| Crystal | Symmetry | System | experiment | Theory | Remark | Result |
|---|---|---|---|---|---|---|
| beta-CuGaO2 | - | Al replacing Ga (AlGa), doped with 25% aluminum | - | r²SCAN | - | unit cell dimension a 5.318 angstrom; lattice constant b 6.463 angstrom; lattice parameter c 5.388 angstrom; mean dopant–neighbour distance over the 4 closest atoms 1.772 angstrom; volume change per atom -1.648 % |
| Ag6SiSO8 | I41/amd, tetragonal | - | a = 7.06, c = 17.66 Å (diffraction) | r²SCAN | - | unit cell dimension a 6.933 angstrom; lattice parameter c 18.06 angstrom |
| tetragonal ZnV2O4 | - | - | a = 5.953, c = 8.374 Å (1.8 K, neutron powder diffraction) | GGA-PBEsol | - | unit cell dimension a 5.839 angstrom; lattice parameter c 8.379 angstrom |
| NiAlGe (nickel aluminum germanide) | F-43m, cubic | Co replacing Ni (CoNi), substitution level 1/8 | - | r²SCAN | - | unit cell dimension a 5.588 angstrom; mean dopant–neighbour distance over the 8 closest atoms 2.400 angstrom; volume change per atom -0.163 % |
| Pt2Te3 | R-3m | Pd substituting for Pt (next to 6 Te), 1 in 16 | - | r²SCAN | - | unit cell dimension a 4.025 angstrom; lattice parameter c 52.88 angstrom; mean dopant–neighbour distance over the 6 closest atoms 2.710 angstrom; volume change per atom -0.226 % |
| 1T-TaS2 | - | O replacing S (OS), doped with 5.56% oxygen | - | r2SCAN+D3(BJ) | - | unit cell dimension a 3.342 angstrom |
| SnSSe | - | As replacing S (AsS) in a sheet, substitution level 1/12 | - | HSE | - | unit cell dimension a 3.747 angstrom; lattice constant b 6.485 angstrom; z_max − z_min of the atomic positions 3.350 angstrom; mean dopant–neighbour distance over the 3 closest atoms 2.789 angstrom; change in the in-plane area per atom 0.303 % |
| Fe-Ni compound Fe15Ni | Pm-3m, cubic | Cr replacing Fe (CrFe) (site 4 of 4), substitution level 1/30 | - | r²SCAN | doubtful | unit cell dimension a 5.715 angstrom; mean dopant–neighbour distance over the 8 closest atoms 2.495 angstrom; volume change per atom -0.048 % |